Simulation summary

Stillinger-Weber (force field) run on ordered HgS0.5Se0.5 in No. 156, uniaxial strain ∥ [0001]: +1.5%, transverse dimensions constant finished: energy relative to the unstrained cell = 1.758 meV/atom, uniaxial stress, positive in tension = 1.389 GPa
GGA-PBE run on Ag2SnCSiO7 in P21/m finished: calculated band gap = 1.72 eV
PET-OMat-S (machine-learned potential) run on Hf2FeAgO6 in No. 146 finished: lowest optical phonon at the zone centre (negative if imaginary) = 81.72 cm⁻¹
PET-OMAD-S+D3(BJ) (machine-learned potential) run on B2AlSb3 in No. 20 finished: bulk modulus = 83 GPa
GGA-PBE run on Ta2CrN3 in P-62m finished: density of states within about 0.2 eV of the Fermi level = 0.283 states/eV per atom, spin polarisation near the Fermi level = 58.21 %, largest spin moment on one atom = 1.359 μB
GGA-PBE run on defect chalcopyrite zinc indium selenide finished: hole mass (harmonic mean over directions) = 0.266 m_e
PET-MAD-S 1.6 (machine-learned potential) run on CuSbN2 in I-42d finished: formation energy = 0.50 eV per atom
PET-MAD-S 1.6 (machine-learned potential) run on niobium(III) nitride in No. 109 finished: bulk modulus = 298 GPa [experimental value: NbN (hexagonal epsilon-NbN, P63/mmc): bulk modulus = 373.3 GPa (ceramic, 300 K, ultrasonic interferometry)]
PBE+D3(BJ) run on ordered InSe0.5S0.5 in No. 187, (0001) in-plane biaxial strain of -1.6% finished: volume = 27.1 Å³ per atom
revPBE run on ferroelectric lithium metaniobate finished: calculated band gap = 3.55 eV [experimental value: optical gap = 3.8 eV (single crystal, approximate, absorption edge at 330 nm)]
r²SCAN run on Nb2TaN3 in No. 71, at a pressure of 6 GPa finished: volume = 10.6 Å³ per atom
LDA run on titanium monoaluminide in No. 123, fixed MnAl cell finished: density of states within about 0.2 eV of the Fermi level = 0.799 states/eV per atom, mean Fermi velocity = 3.982 10⁵ m/s
GGA-PBE run on Nb6TaC7 in No. 166, uniaxial strain ∥ [11-20]: +3%, transverse dimensions constant finished: density of states within about 0.4 eV of the Fermi level = 0.383 states/eV per atom, energy relative to the unstrained cell = 16.53 meV/atom, uniaxial stress, positive in tension = 15.21 GPa
TASK run on ZnMgSSe in No. 156 finished: hole mass (harmonic mean over directions) = 0.725 m_e
SevenNet-l3i5 (machine-learned potential) run on Zn3LiSbO6 in No. 167 finished: volume = 12.1 Å³ per atom
PBE+U run on Sn2CoP2O10 in No. 14 finished: lattice constant a = 7.570 Å, lattice constant b = 7.791 Å, lattice constant c = 7.411 Å, β of the conventional cell = 119.0 °
GGA-PBEsol run on Nb4VC5 in R-3m, -1% biaxial strain in the (11-20) plane finished: volume = 10.4 Å³ per atom
SevenNet-l3i5 (machine-learned potential) run on Hf2SrBaO6 in No. 225 finished: volume = 14.5 Å³ per atom
r²SCAN run on Pb2Pd in No. 140 (remark: doubtful: it includes the strain energy of another functional's geometry) finished: formation energy = -0.22 eV per atom
GGA-PBEsol run on ordered Cd0.25Zn0.75O in No. 215 finished: shear modulus (Hill average) = 31.28 GPa, Young's modulus (Hill average) = 87.02 GPa, elastic constant C11 = 154.7 GPa, elastic constant C12 = 122.7 GPa, elastic constant C44 = 48.86 GPa
GGA-PBEsol run on SnMgO2 in P21/m, -0.5% biaxial strain in the (001) plane finished: hole mass (harmonic mean over directions) = 1.157 m_e, energy relative to the unstrained cell = 0.242 meV/atom, mean in-plane stress, positive in tension = -0.283 GPa
GGA-PBEsol run on Sn2Pb4Sb2O13 in No. 44 finished: calculated smallest direct gap = 1.724 eV
r²SCAN run on Bi2VNiO8 in No. 44 finished: net magnetic moment = 0.00 μB per atom
AM05 run on potassium hexafluorotitanate(IV) in No. 164 finished: calculated smallest direct gap = 4.952 eV